PBEsol gives AlInWO6 (aluminum indium tungsten oxide) (P312) (-1% isotropic strain within the (10-10) plane) (remark: without LO-TO splitting) a highest phonon wavenumber at q = 0 (without LO–TO splitting) of 844 1/cm.

PBEsol gives PdAu2Zn2 intermetallic (R-3m) (P = 3 GPa) a cell volume per atom of 14.8 Å^3/atom.

PBEsol predicts that ordered Si0.5Ge0.25Sn0.25 (R3m) (P = 8 GPa) has an average DOS within approximately ±0.2 eV of the Fermi level of 0.127 states/eV per atom.

WC predicts that LaPtCu4 intermetallic (F-43m) has an E_form of -0.31 eV per atom.

rVV10 predicts that GeBiTe3 (R-3) has a C44 of 14.57 GPa and a ν_VRH of 0.280.

BEEF-vdW gives AuZn5 intermetallic (P-62m) (-0.5% isotropic strain within the (0001) plane) a cell volume per atom of 15.7 Å^3/atom.

rMS-RPBEl gives chalcopyrite silver aluminum selenide a cell volume per atom of 25.1 Å^3/atom. In experiments on it, the volume is 23.83 Å³/atom (diffraction).

LDA predicts that ordered BeSe0.75S0.25 (I4mm) has a computed electronic band gap of 2.73 eV.